{"formula": "MgCrSF₅", "sg": "P1̄, No. 2", "xc": "r2SCAN+U", "slope of E_g versus pressure [meV/GPa]": 7.7, "calculated derivative of the band gap with respect to ln V [eV]": -0.39, "calculated direct-gap volume deformation potential a_V [eV]": -0.76, "d ln M/d ln V": 0.02, "bulk modulus [GPa]": 51.0}
{"formula": "Gd₂Ni₂O₅", "sg": "P4/mmm, No. 123", "xc": "r2SCAN+U", "slope of E_g versus pressure [meV/GPa]": -31.8, "calculated derivative of the band gap with respect to ln V [eV]": 4.47, "d ln M/d ln V": 0.10, "bulk modulus [GPa]": 140}
{"formula": "Cs₃Re₂OCl₁₀", "sg": "I4/mmm, No. 139", "xc": "r2SCAN+rVV10", "slope of E_g versus pressure [meV/GPa]": -25.2, "calculated derivative of the band gap with respect to ln V [eV]": 0.46, "calculated direct-gap volume deformation potential a_V [eV]": 0.45, "d ln M/d ln V": 0.15, "bulk modulus [GPa]": 18.1}
{"formula": "Ca₂YAgSe₄", "sg": "P2/m, No. 10", "xc": "r2SCAN+rVV10", "slope of E_g versus pressure [meV/GPa]": -52.2, "calculated derivative of the band gap with respect to ln V [eV]": 3.17, "calculated direct-gap volume deformation potential a_V [eV]": 2.16, "bulk modulus [GPa]": 60.8}
{"formula": "Ba₂ZnZrS₅", "sg": "Cmc2₁, No. 36", "xc": "r2SCAN+rVV10", "slope of E_g versus pressure [meV/GPa]": -41.3, "calculated derivative of the band gap with respect to ln V [eV]": 2.10, "calculated direct-gap volume deformation potential a_V [eV]": 1.77, "bulk modulus [GPa]": 50.9}
{"formula": "petzite Ag₃AuTe₂", "xc": "DFT-r2SCAN", "slope of E_g versus pressure [meV/GPa]": -40.0, "calculated derivative of the band gap with respect to ln V [eV]": 1.84, "calculated direct-gap volume deformation potential a_V [eV]": 0.32, "bulk modulus [GPa]": 46.0, "experiment": "bulk modulus 52 GPa (cubic petzite, powder, high-pressure XRD)"}
{"formula": "Cu₂MgSn₃S₈", "sg": "R3̄m, No. 166", "xc": "DFT-r2SCAN", "slope of E_g versus pressure [meV/GPa]": 64.5, "calculated derivative of the band gap with respect to ln V [eV]": -4.48, "calculated direct-gap volume deformation potential a_V [eV]": -5.08, "bulk modulus [GPa]": 69.5}
{"formula": "MnV3(PO4)4", "sg": "Pm", "xc": "r2SCAN+U", "slope of E_g versus pressure [meV/GPa]": -17.4, "calculated derivative of the band gap with respect to ln V [eV]": 1.14, "calculated direct-gap volume deformation potential a_V [eV]": 0.60, "d ln M/d ln V": 0.06, "bulk modulus [GPa]": 65.2}
{"formula": "two-layer pseudowollastonite (calcium metasilicate)", "xc": "DFT-r2SCAN", "slope of E_g versus pressure [meV/GPa]": 35.7, "calculated derivative of the band gap with respect to ln V [eV]": -3.12, "calculated direct-gap volume deformation potential a_V [eV]": -2.79, "bulk modulus [GPa]": 87.5, "experiment": "bulk modulus 81 GPa (single crystal, single-crystal XRD in diamond anvil cell to 10 GPa)"}
{"formula": "YAgS₂", "sg": "P3m1, No. 156", "xc": "DFT-r2SCAN", "slope of E_g versus pressure [meV/GPa]": -31.2, "calculated derivative of the band gap with respect to ln V [eV]": 2.05, "calculated direct-gap volume deformation potential a_V [eV]": -2.17, "bulk modulus [GPa]": 65.7}
{"formula": "Cs₂MnF₅", "sg": "P4/mmm, No. 123", "xc": "r2SCAN+U", "slope of E_g versus pressure [meV/GPa]": 15.4, "calculated derivative of the band gap with respect to ln V [eV]": -0.33, "calculated direct-gap volume deformation potential a_V [eV]": -0.37, "d ln M/d ln V": 0.02, "bulk modulus [GPa]": 21.6}
{"formula": "MgTi₂Si₄O₁₂", "sg": "P1, No. 1", "xc": "r2SCAN+U", "slope of E_g versus pressure [meV/GPa]": -1.5, "calculated derivative of the band gap with respect to ln V [eV]": 0.18, "calculated direct-gap volume deformation potential a_V [eV]": 0.19, "d ln M/d ln V": 0.24, "bulk modulus [GPa]": 126}